Calculated properties

When CSi5 in #119 is calculated with PET-OMat-S (machine-learned potential), the formation energy per atom is 0.2 eV atom⁻¹.
We ran r2SCAN+rVV10 on TiS2 in P-3m1 (+3% biaxial strain in the (0001) plane, other dimensions held) and found that its strain energy is 17.96 meV/atom and its average in-plane stress (tensile positive) is 5.028 GPa.
When a sheet of Ga3TeSeS (+1.5% biaxial strain in its plane) is calculated with PET-OMat-S (machine-learned potential), the strain energy is 3.601 meV/atom and the average in-plane stress (tensile positive) is 1.152 N/m.
When In5P3As2 in #8 (-2.4% [010] uniaxial strain) is calculated with PET-OMAD-S (machine-learned potential), the volume per atom is 26 Å3/atom.
We ran PBEsol on AgGaSeTe in #24 and found that its formation energy per atom is -0.3 eV atom⁻¹.
When Ag2PdP2O7 in C2/c (+2% biaxial strain in the (010) plane) is calculated with PBE, the volume per atom is 15 Å3/atom. Experimentally, unstrained Ag2PdP2O7 (C2/c) has a volume of 13.71 Å³/atom (293 K, diffraction).
When HfGe3O8 in #71 is calculated with SevenNet-l3i5 (machine-learned potential), the formation energy per atom is -2.0 eV atom⁻¹.
When Nb3N2 in R-3m is calculated with r2SCAN+rVV10, the average DOS within approximately ±0.2 eV of the Fermi level is 0.428 states/eV per atom.
When WVS2Se2 in P3m1 is calculated with r2SCAN+rVV10, the net magnetization is 0.2 μ_B/atom.
When β-NaFeO2-type MgSiN2 (+2.4% strain along [010], no Poisson relaxation) is calculated with PBE+D3(BJ), the calculated direct gap Eg,dir is 4.401 eV. As measured, MgSiN2 (Pna21) has a smallest direct gap of 6.35 eV (film, optical transmittance).
When In6AlP7 in #119 ((001) in-plane biaxial strain of +4.5%) is calculated with LDA, the hole effective mass (harmonic mean over directions) is 0.141 m_e, the strain energy is 26.65 meV/atom and the average in-plane stress (tensile positive) is 3.802 GPa.
We ran PBE on Al2PBr in #166 (under an applied pressure of 0.5 GPa) and found that its volume strain εV is -1.033 %.
When rock-salt YbSe ((001) in-plane biaxial strain of +3%) is calculated with PBEsol (remark: 4f levels left out), the strain energy is 19.29 meV/atom and the average in-plane stress (tensile positive) is 3.927 GPa.
We ran LDA on CSi2O6 in #5 and found that its volumetric mass density is 3.013 g/cc, its mean nearest-neighbor separation is 1.479 Å, its a-axis lattice constant is 7.472 Å, its b-axis lattice constant is 4.803 Å, its c lattice constant is 5.043 Å and its conventional-cell β is 91.26 deg.
We ran MACE-MPA-0 (machine-learned potential) on RhCo3 in Pmm2 (-3% uniaxial strain along [001]) and found that its volume per atom is 12 Å3/atom.
We ran r²SCAN on CsCl-type RhMg in Pm-3m (remark: doubtful: it includes the strain energy of another functional's geometry) and found that its formation energy per atom is -0.5 eV atom⁻¹.